Calculated properties

PBEsol run on HfTaC2 in R-3m finished: mass density = 13.82 g/cm³, mean nearest-neighbor separation = 2.245 Å, unit-cell edge length a = 3.190 Å, unit-cell parameter c = 15.69 Å, ⟨d_NN⟩ (Hf site, 6-fold coordination) = 2.286 Å [experimental value: Ta0.5Hf0.5C (alloy, rock salt, Fm-3m): density = 13.6 g/cm³ (X-ray diffraction)]
PBEsol run on NiAsS in Immm finished: mass density = 5.550 g/cm³, mean nearest-neighbor separation = 2.258 Å, unit-cell edge length a = 3.297 Å, b-axis length = 7.055 Å, unit-cell parameter c = 8.525 Å, ⟨d_NN⟩ (S site, 2-fold coordination) = 2.158 Å [experimental value: NiAsS (gersdorffite, P213): density = 5.964 g/cm³ (299 K, X-ray diffraction)]
PBE run on hexagonal TaSiC2 in P6_3mc finished: mass density = 7.777 g/cm³, mean nearest-neighbor separation = 1.969 Å, unit-cell edge length a = 3.224 Å, unit-cell parameter c = 11.06 Å, ⟨d_NN⟩ (Ta site, 4-fold coordination) = 2.087 Å
PBE run on AuGaBi2 in P3m1 finished: mass density = 8.579 g/cm³, mean nearest-neighbor separation = 2.788 Å, unit-cell edge length a = 4.377 Å, unit-cell parameter c = 7.989 Å, ⟨d_NN⟩ (Au site, 4-fold coordination) = 2.813 Å
PBEsol run on Sn2ZrTiO6 in P4/mmm finished: mass density = 6.016 g/cm³, mean nearest-neighbor separation = 2.129 Å, unit-cell edge length a = 4.040 Å, unit-cell parameter c = 7.992 Å, ⟨d_NN⟩ (Sn site, 12-fold coordination) = 2.847 Å
LDA run on Zn2STe in P3m1 finished: mass density = 5.298 g/cm³, mean nearest-neighbor separation = 2.378 Å, unit-cell edge length a = 3.996 Å, unit-cell parameter c = 6.583 Å, ⟨d_NN⟩ (Zn site, 4-fold coordination) = 2.460 Å
PBEsol run on orthorhombic ordered Cs0.5K0.5CaSb in Pmmm finished: mass density = 3.107 g/cm³, mean nearest-neighbor separation = 3.311 Å, unit-cell edge length a = 4.289 Å, b-axis length = 6.789 Å, unit-cell parameter c = 9.097 Å, first-shell ⟨d⟩ at the Sb site = 3.180 Å
PBE run on hexagonal zinc selenide finished: mass density = 5.066 g/cm³, mean nearest-neighbor separation = 2.485 Å, unit-cell edge length a = 4.052 Å, unit-cell parameter c = 6.654 Å, ⟨d_NN⟩ (Se site, 4-fold coordination) = 2.486 Å [experimental value: density = 5.26 g/cm³ (wurtzite, 300 K), a = 4.01, c = 6.54 Å (wurtzite)]
PBEsol run on cubic Ba2NdPaO6 in Fm-3m finished: mass density = 7.106 g/cm³, mean nearest-neighbor separation = 2.363 Å, unit-cell edge length a = 8.867 Å, ⟨d_NN⟩ (Nd site, 6-fold coordination) = 2.279 Å [experimental value: a = 8.84 Å (X-ray powder camera)]
PBE+D3(BJ) run on hexagonal PbC7 in P-6m2 finished: mass density = 4.673 g/cm³, mean nearest-neighbor separation = 1.719 Å, unit-cell edge length a = 2.977 Å, unit-cell parameter c = 13.49 Å, ⟨d_NN⟩ (Pb site, 3-fold coordination) = 1.719 Å
PBE run on rhombohedral Ge2SiC in R3m, under 8 GPa pressure finished: mass density = 5.251 g/cm³, mean nearest-neighbor separation = 2.055 Å, shortest Ge nearest-neighbour distance = 2.087 Å, distance from germanium to the furthest atom in its first coordination sphere = 2.947 Å, relative volume variation = -9.893 %
r²SCAN run on rock-salt CaS in Fm-3m finished: mass density = 2.581 g/cm³, mean nearest-neighbor separation = 2.852 Å, unit-cell edge length a = 5.705 Å, ⟨d_NN⟩ (Ca site, 6-fold coordination) = 2.852 Å [experimental value: density = 2.602 g/cm³ (oldhamite, at STP), a = 5.689 Å (powder, X-ray diffraction)]
r²SCAN run on cubic trichromium silicide (Cr3Si) in Pm-3n, -2% biaxial strain parallel to (110) finished: mass density = 7.017 g/cm³, mean nearest-neighbor separation = 2.276 Å, shortest Cr nearest-neighbour distance = 2.192 Å, distance from chromium to the furthest atom in its first coordination sphere = 2.758 Å, strain perpendicular to the (110) plane = 1.402 % [experimental value: unstrained Cr3Si (A15, Pm-3n): density = 6.5 g/cm³]
PBE run on orthorhombic AuBiSn2O6 in Pmm2 finished: mass density = 8.490 g/cm³, mean nearest-neighbor separation = 2.098 Å
PBEsol run on rhombohedral Li2GeCrS6 in R3 finished: mass density = 3.135 g/cm³, mean nearest-neighbor separation = 2.270 Å, unit-cell edge length a = 6.053 Å, unit-cell parameter c = 16.57 Å, ⟨d_NN⟩ (Cr site, 6-fold coordination) = 2.271 Å
PBE run on cubic BTO in Pm-3m, +1.6% biaxial strain parallel to (001) finished: mass density = 5.798 g/cm³, mean nearest-neighbor separation = 2.187 Å, shortest O nearest-neighbour distance = 1.992 Å, distance from oxygen to the furthest atom in its first coordination sphere = 2.047 Å, strain perpendicular to the (001) plane = -1.102 % [experimental value: unstrained BaTiO3 (cubic, Pm-3m): density = 6.02 g/cm³]
PBE run on orthorhombic ordered In0.4Ga0.4Al0.2N in C222 finished: mass density = 5.902 g/cm³, mean nearest-neighbor separation = 2.007 Å, unit-cell edge length a = 4.700 Å, b-axis length = 23.74 Å, unit-cell parameter c = 4.700 Å
PBEsol run on y-yttrium pyrosilicate finished: mass density = 4.099 g/cm³, mean nearest-neighbor separation = 1.731 Å, unit-cell edge length a = 5.036 Å, b-axis length = 8.033 Å, unit-cell parameter c = 7.331 Å, cell angle beta (conventional cell) = 109.1 deg [experimental value: a = 5.036, b = 8.065, c = 7.327 Å (single crystal, single-crystal X-ray diffraction, on the paper's own axes); Y2Si2O7 (phase not stated): density = 4.06 g/cm³]
PBE run on rhombohedral KTO (KTaO3) in R3m finished: mass density = 6.805 g/cm³, mean nearest-neighbor separation = 2.132 Å, unit-cell edge length a = 5.697 Å, unit-cell parameter c = 6.982 Å, ⟨d_NN⟩ (K site, 6-fold coordination) = 2.829 Å [experimental value: KTaO3 (perovskite, Pm-3m): density = 6.97 g/cm³]
PBEsol run on orthorhombic Hf2ZrNbO8 in Pmm2 finished: mass density = 8.622 g/cm³, mean nearest-neighbor separation = 2.057 Å, unit-cell edge length a = 3.556 Å, b-axis length = 3.556 Å, unit-cell parameter c = 10.19 Å, ⟨d_NN⟩ (Nb site, 4-fold coordination) = 2.039 Å
PBEsol run on orthorhombic KBiSn2O6 in Amm2 finished: mass density = 7.056 g/cm³, mean nearest-neighbor separation = 2.132 Å, unit-cell edge length a = 8.160 Å, b-axis length = 5.739 Å, unit-cell parameter c = 5.845 Å, ⟨d_NN⟩ (Sn site, 6-fold coordination) = 2.063 Å
PBEsol run on hexagonal CaTaTe3 in P6_3/mmc finished: mass density = 6.884 g/cm³, mean nearest-neighbor separation = 2.945 Å, unit-cell edge length a = 7.593 Å, unit-cell parameter c = 5.834 Å, ⟨d_NN⟩ (Ca site, 12-fold coordination) = 3.668 Å
LDA run on trigonal Rb2PdC2 in P-3m1 finished: mass density = 4.103 g/cm³, mean nearest-neighbor separation = 2.118 Å, unit-cell edge length a = 5.208 Å, unit-cell parameter c = 5.193 Å, ⟨d_NN⟩ (Rb site, 12-fold coordination) = 3.415 Å [experimental value: a = 5.323, c = 5.299 Å (4 K, neutron powder diffraction)]
PBE run on orthorhombic MgAg2 in Cmcm finished: mass density = 7.300 g/cm³, mean nearest-neighbor separation = 2.862 Å, unit-cell edge length a = 9.028 Å, b-axis length = 4.982 Å, unit-cell parameter c = 4.856 Å, shortest interatomic distance involving Ag = 2.862 Å
LDA run on tetragonal TiNbCo6 in P4/mmm finished: mass density = 9.381 g/cm³, mean nearest-neighbor separation = 2.474 Å, unit-cell edge length a = 3.528 Å, unit-cell parameter c = 7.031 Å, ⟨d_NN⟩ (Ti site, 12-fold coordination) = 2.476 Å
PBEsol run on rhombohedral GaB3SbAs3 in R3m finished: mass density = 5.532 g/cm³, mean nearest-neighbor separation = 2.179 Å, unit-cell edge length a = 7.260 Å, unit-cell parameter c = 8.851 Å, ⟨d_NN⟩ (As site, 4-fold coordination) = 2.196 Å
PBE run on monoclinic ordered AsSbSe0.5Te2.5 in Pm finished: mass density = 5.924 g/cm³, mean nearest-neighbor separation = 2.834 Å, unit-cell edge length a = 7.241 Å, b-axis length = 4.171 Å, unit-cell parameter c = 10.55 Å, cell angle beta (conventional cell) = 102.3 deg
PBEsol run on orthorhombic VTi2NbSi8 in Amm2 finished: mass density = 4.655 g/cm³, mean nearest-neighbor separation = 2.475 Å, unit-cell edge length a = 7.118 Å, b-axis length = 3.491 Å, unit-cell parameter c = 13.33 Å, ⟨d_NN⟩ (V site, 10-fold coordination) = 2.617 Å
PBEsol run on Cr3TlTe3 in P63/m finished: mass density = 7.855 g/cm³, mean nearest-neighbor separation = 2.661 Å, unit-cell edge length a = 9.315 Å, unit-cell parameter c = 4.181 Å, ⟨d_NN⟩ (Cr site, 10-fold coordination) = 2.555 Å
PBEsol run on CsCl-type MgRh in Pm-3m finished: mass density = 7.205 g/cm³, mean nearest-neighbor separation = 2.670 Å, unit-cell edge length a = 3.084 Å, ⟨d_NN⟩ (Mg site, 8-fold coordination) = 2.670 Å [experimental value: a = 3.099 Å (CsCl type, 298 K)]
PBE run on orthorhombic Hf2ZrGeO8 in Pmm2 finished: mass density = 8.022 g/cm³, mean nearest-neighbor separation = 2.020 Å, unit-cell edge length a = 3.532 Å, b-axis length = 3.560 Å, unit-cell parameter c = 10.68 Å, ⟨d_NN⟩ (Ge site, 4-fold coordination) = 1.981 Å
r²SCAN run on As in Im-3m finished: mass density = 6.655 g/cm³, mean nearest-neighbor separation = 2.896 Å, unit-cell edge length a = 3.344 Å, ⟨d_NN⟩ (As site, 8-fold coordination) = 2.896 Å [experimental value: As (grey, trigonal, R-3m): density = 5.73 g/cm³ (298 K)]